Computed values

H₅Mo₄Ni (I4/m, #87) was studied in r²SCAN, where its atomic volume equals 8 A^3/atom.
C₂TiV₂ (R3̄m, #166) was studied in r²SCAN, where its atomic volume equals 11 A^3/atom.
Within optB86b-vdW, alpha-F₄PbSn (P4/nmm, #129) is found to have an atomic volume of 16 A^3/atom.
As₂Cs₂Ni (P4/mmm, #123) was studied in r²SCAN, where its atomic volume equals 36 A^3/atom.
Within r²SCAN, CoCsTaTe₄ (I4̄, #82) is found to have an atomic volume of 38 A^3/atom.
Within r²SCAN, sulvanite-type Cu₃TaTe₄ is found to have an atomic volume of 27 A^3/atom.
Within r²SCAN+rVV10, Mn₅Ni₆P₆ (I4/mmm, #139) is found to have an atomic volume of 12 A^3/atom.
K3BiV2O8 (P-3m1) was studied in r²SCAN, where its atomic volume equals 17 A^3/atom.
AgPd(SeO4)2 (P-1) was studied in r²SCAN, where its atomic volume equals 14 A^3/atom.
Within r²SCAN, PaPtSi (P6̄m2, #187) is found to have an atomic volume of 19 A^3/atom.
Re7CoN2 (Pmm2) was studied in r²SCAN, where its atomic volume equals 12 A^3/atom.
Within GGA-PBE, MnRhTe (F-43m) is found to have an atomic volume of 19 A^3/atom.
In experiments on AgCuO2 (P21/c), the volume is 11.88 Å³/atom (diffraction). AgCuO₂ (P2₁/c, #14) (non-spin-polarized) was studied in r²SCAN+rVV10, where its atomic volume equals 11 A^3/atom.
Within r²SCAN, CrMg₂Mn₃O₈ (C2/m, #12) is found to have an atomic volume of 11 A^3/atom.
Cd₃K₈Li₈S₁₁ (P3m1, #156) was studied in r²SCAN+rVV10, where its atomic volume equals 23 A^3/atom.
Within r²SCAN+rVV10, Cl₉Cs₅V₂ (F222, #22) is found to have an atomic volume of 32 A^3/atom.
When O2W (P21/c) is measured, the volume is 11.09 Å³/atom (diffraction). O₂W (Pbcn, #60) was studied in r²SCAN, where its atomic volume equals 11 A^3/atom.
Within r²SCAN+rVV10, CuI₆Nb (Amm2, #38) is found to have an atomic volume of 36 A^3/atom.
Measurements on LiHS (Ama2) find a volume of 15.90 Å³/atom (diffraction). Within HSE, LiHS (Ama2) is found to have an atomic volume of 16 A^3/atom.
Br₂ClCsHg (P4/mbm, #127) was studied in r²SCAN+rVV10, where its atomic volume equals 33 A^3/atom.
Within r²SCAN, Sr3Os2Tc2O12 (C2) is found to have an atomic volume of 13 A^3/atom.
Within r²SCAN, HfP2S6 (Fdd2) is found to have an atomic volume of 28 A^3/atom.
Within r²SCAN, Cu2Te (P6/mmm) is found to have an atomic volume of 23 A^3/atom.
Within r²SCAN, F₅LiNTc (P1̄, #2) is found to have an atomic volume of 14 A^3/atom.